First-principles data

| Crystal | Symmetry | Case | Functional | Result | lab value |
|---|---|---|---|---|---|
| indium bismuth selenide (In<sub>2</sub>Bi<sub>2</sub>Se<sub>5</sub>) | P-3m1 | - | r2SCAN+D3(BJ) | a-axis length 4.148 Å; c-axis length 16.37 Å; calculated density 7.098 g/cm^3; ⟨d<sub>NN</sub>⟩ 2.875 Å | - |
| lanthanum yttrium vanadium oxide (LaYV<sub>2</sub>O<sub>8</sub>) | I-4m2 | at 6 GPa | r²SCAN | a-axis length 7.178 Å; c-axis length 6.356 Å; calculated density 4.642 g/cm^3; ⟨d<sub>NN</sub>⟩ 1.805 Å; minimum first-shell distance around La 2.362 Å; distance from La to its farthest first-shell neighbor 2.521 Å | - |
| hafnium nickel phosphide (HfNiP) | P-6m2 | +2.4% biaxial strain in the (0001) plane | r²SCAN | a-axis length 3.811 Å; c-axis length 3.505 Å; calculated density 10.10 g/cm^3; ⟨d<sub>NN</sub>⟩ 2.405 Å; minimum first-shell distance around P 2.200 Å; distance from P to its farthest first-shell neighbor 2.200 Å | - |
| D022 VPt3 | I4/mmm | - | r²SCAN | a-axis length 3.861 Å; c-axis length 7.904 Å; calculated density 17.93 g/cm^3; ⟨d<sub>NN</sub>⟩ 2.730 Å; minimum first-shell distance around V 2.730 Å; distance from V to its farthest first-shell neighbor 2.762 Å | a = 3.846, c = 7.796 Å |
| intermetallic Zr<sub>3</sub>Sc<sub>3</sub>Ru<sub>2</sub>Pd<sub>4</sub> | I4/mmm | -0.8% biaxial strain in the (110) plane | r²SCAN | a-axis length 4.602 Å; c-axis length 19.94 Å; calculated density 8.152 g/cm^3; ⟨d<sub>NN</sub>⟩ 2.821 Å; minimum first-shell distance around Sc 2.808 Å; distance from Sc to its farthest first-shell neighbor 3.375 Å | - |
| SrZrSO<sub>6</sub> | P312 | - | r²SCAN | a-axis length 5.120 Å; c-axis length 5.189 Å; calculated density 4.326 g/cm^3; ⟨d<sub>NN</sub>⟩ 1.822 Å; minimum first-shell distance around Zr 2.087 Å; distance from Zr to its farthest first-shell neighbor 2.087 Å | - |
| Sb<sub>2</sub>Se<sub>3</sub> | P2<sub>1</sub>/m | - | HSE | a-axis length 6.919 Å; b-axis lattice constant 4.007 Å; calculated density 5.330 g/cm^3; ⟨d<sub>NN</sub>⟩ 2.675 Å; β (conventional cell) 97.17 ° | Sb2Se3 (Pnma): density = 5.81 g/cm³ (300 K) |
| orthorhombic PtSi | Pnma | +1.5% biaxial strain in the (100) plane | GGA-PBEsol | a-axis length 5.508 Å; b-axis lattice constant 3.661 Å; c-axis length 6.002 Å; calculated density 12.25 g/cm^3; ⟨d<sub>NN</sub>⟩ 2.418 Å; minimum first-shell distance around Pt 2.418 Å | PtSi (oP8, Pnma): a = 5.93 Å (on the paper's own axes); unstrained PtSi (Pnma): density = 12.4 g/cm³ (300 K) |
| sodium lithium silver iodide (NaLi<sub>2</sub>AgI<sub>4</sub>) | I-42m | -3% uniaxial strain along [110] | r²SCAN | a-axis length 6.531 Å; c-axis length 13.49 Å; calculated density 3.768 g/cm^3; ⟨d<sub>NN</sub>⟩ 2.821 Å; minimum first-shell distance around Na 3.028 Å; distance from Na to its farthest first-shell neighbor 3.028 Å | - |
| calcium oxide (CaO<sub>2</sub>) | Cmcm | - | GGA-PBEsol | a-axis length 4.515 Å; b-axis lattice constant 8.113 Å; c-axis length 4.538 Å; calculated density 2.880 g/cm^3; ⟨d<sub>NN</sub>⟩ 1.777 Å | CaO2 (I4/mmm): density = 3.23 g/cm³ |
| magnesium gallium telluride (MgGa<sub>2</sub>Te<sub>4</sub>) | R-3m | - | r2SCAN+D3(BJ) | a-axis length 4.214 Å; c-axis length 41.85 Å; calculated density 5.216 g/cm^3; ⟨d<sub>NN</sub>⟩ 2.625 Å | - |
| SnSSe | I41md | - | r²SCAN | a-axis length 7.556 Å; c-axis length 10.69 Å; calculated density 5.000 g/cm^3; ⟨d<sub>NN</sub>⟩ 2.628 Å; minimum first-shell distance around S 2.594 Å; distance from S to its farthest first-shell neighbor 2.612 Å | - |
| rubidium cadmium fluoride (Rb<sub>2</sub>CdF<sub>4</sub>) | I4/mmm | - | r²SCAN | a-axis length 4.410 Å; c-axis length 13.90 Å; calculated density 4.413 g/cm^3; ⟨d<sub>NN</sub>⟩ 2.356 Å; minimum first-shell distance around Cd 2.205 Å; distance from Cd to its farthest first-shell neighbor 2.212 Å | a = 4.414, c = 13.98 Å (K2NiF4 type) |
| SnPb<sub>3</sub>STe<sub>3</sub> | Pmm2 | - | GGA-PBEsol | a-axis length 4.424 Å; b-axis lattice constant 8.855 Å; c-axis length 6.416 Å; calculated density 7.631 g/cm^3; ⟨d<sub>NN</sub>⟩ 2.975 Å; average distance from Te to its 6 nearest neighbors 3.189 Å | - |
| Li<sub>2</sub>H<sub>4</sub>O<sub>2</sub>BrI | Pmm2 | -0.5% uniaxial strain along [001] | r²SCAN | a-axis length 4.218 Å; b-axis lattice constant 6.200 Å; c-axis length 5.433 Å; calculated density 3.000 g/cm^3; ⟨d<sub>NN</sub>⟩ 1.498 Å; minimum first-shell distance around Li 2.031 Å | - |
| TaIr | I41/amd | - | r²SCAN | a-axis length 3.897 Å; c-axis length 8.385 Å; calculated density 19.46 g/cm^3; ⟨d<sub>NN</sub>⟩ 2.756 Å | - |
| silver bismuth sulfide (AgBi<sub>3</sub>S<sub>6</sub>) | P-1 | +1.6% uniaxial strain along [010] | r²SCAN | a-axis length 4.181 Å; b-axis lattice constant 7.064 Å; c-axis length 8.737 Å; calculated density 6.203 g/cm^3; ⟨d<sub>NN</sub>⟩ 2.591 Å; minimum first-shell distance around S 2.416 Å | - |
| ordered AlP<sub>0.5</sub>Sb<sub>0.5</sub> | P3m1 | - | r²SCAN | a-axis length 4.101 Å; c-axis length 6.790 Å; calculated density 3.470 g/cm^3; ⟨d<sub>NN</sub>⟩ 2.454 Å; minimum first-shell distance around Sb 2.593 Å; distance from Sb to its farthest first-shell neighbor 2.669 Å | - |
| InAlSb2 | R3m | -0.75% biaxial strain in the (0001) plane | r²SCAN | a-axis length 4.468 Å; c-axis length 22.16 Å; calculated density 5.012 g/cm^3; ⟨d<sub>NN</sub>⟩ 2.708 Å; minimum first-shell distance around Sb 2.668 Å; distance from Sb to its farthest first-shell neighbor 2.833 Å | - |
| AlSCl | P-1 | - | HSE06+D3 | a-axis length 13.94 Å; b-axis lattice constant 3.651 Å; c-axis length 6.617 Å; calculated density 2.065 g/cm^3; ⟨d<sub>NN</sub>⟩ 2.154 Å; average distance from S to its 3 nearest neighbors 2.294 Å | AlSCl (orthorhombic): density = 1.87 g/cm³ |
| Si<sub>5</sub>C | I-4m2 | - | r²SCAN | a-axis length 3.579 Å; c-axis length 15.42 Å; calculated density 2.563 g/cm^3; ⟨d<sub>NN</sub>⟩ 2.167 Å; minimum first-shell distance around Si 2.050 Å; distance from Si to its farthest first-shell neighbor 2.294 Å | - |
| barium tantalum oxide (BaTa<sub>2</sub>O<sub>6</sub>) | P-31m | +0.8% biaxial strain in the (0001) plane | r²SCAN | a-axis length 5.404 Å; c-axis length 5.626 Å; calculated density 6.947 g/cm^3; ⟨d<sub>NN</sub>⟩ 2.079 Å; minimum first-shell distance around Ta 1.998 Å; distance from Ta to its farthest first-shell neighbor 1.998 Å | unstrained BaTa2O6 (hexagonal, P6/mmm): density = 7.65 g/cm³ (experimental density) |
| beryllium zinc sulfide (BeZn<sub>4</sub>S<sub>5</sub>) | I-4m2 | - | r²SCAN | a-axis length 3.726 Å; c-axis length 26.63 Å; calculated density 3.870 g/cm^3; ⟨d<sub>NN</sub>⟩ 2.276 Å; minimum first-shell distance around Be 2.173 Å; distance from Be to its farthest first-shell neighbor 2.173 Å | - |
| Al<sub>4</sub>CN<sub>2</sub>O | I-42m | at 6 GPa | r²SCAN | a-axis length 4.342 Å; c-axis length 8.874 Å; calculated density 3.255 g/cm^3; ⟨d<sub>NN</sub>⟩ 1.888 Å; minimum first-shell distance around O 1.933 Å; distance from O to its farthest first-shell neighbor 1.933 Å | - |